We ran r2SCAN+rVV10 on Tl4TiSnF12 (space group P-3m1, no. 164) and found that its mean atomic volume is 15.9 Å3/atom.
In the lab, RbCl (Fm-3m) shows a volume of 35.63 Å³/atom (diffraction). When RbCl (space group P6_3/mmc, no. 194) is calculated with PBE+D3(BJ), the mean atomic volume is 45.1 Å3/atom.
We ran PBE on HfZrSnO6 (space group P3m1) (at 15 GPa) and found that its mean atomic volume is 10.5 Å3/atom.
When Ge5S2Se3 (space group C2/m) (at 1.5 GPa) is calculated with r2SCAN, the mean atomic volume is 20.6 Å3/atom.
When Heusler VFe2Al ((110) in-plane biaxial strain of -2%) is calculated with WC, the mean atomic volume is 11.0 Å3/atom.
When SiGe (space group Pmma, no. 51) ((100) in-plane biaxial strain of +2.4%) is calculated with Tersoff (force field), the mean atomic volume is 22.0 Å3/atom.
When Na3InF6 (space group Fm-3m, no. 225) (under 10 GPa pressure) is calculated with MACE-MPA-0+D3(BJ) (machine-learned potential), the mean atomic volume is 13.1 Å3/atom.
We ran PBE on La2YLuO6 (space group P3m1, no. 156) (under 6 GPa pressure) and found that its mean atomic volume is 14.2 Å3/atom.
We ran PBE on GeZn2PSb (space group P4mm, no. 99) and found that its mean atomic volume is 22.7 Å3/atom.
We ran vdW-DF2 on TiSi3O8 (space group C2/m) and found that its mean atomic volume is 9.1 Å3/atom.
When W3Mo5 (space group Cmm2, no. 35) (uniaxial strain ∥ [100]: +1.2%) is calculated with r2SCAN, the mean atomic volume is 15.9 Å3/atom.
We ran PBEsol on GaB2N2P (space group Imm2, no. 44) and found that its mean atomic volume is 14.2 Å3/atom.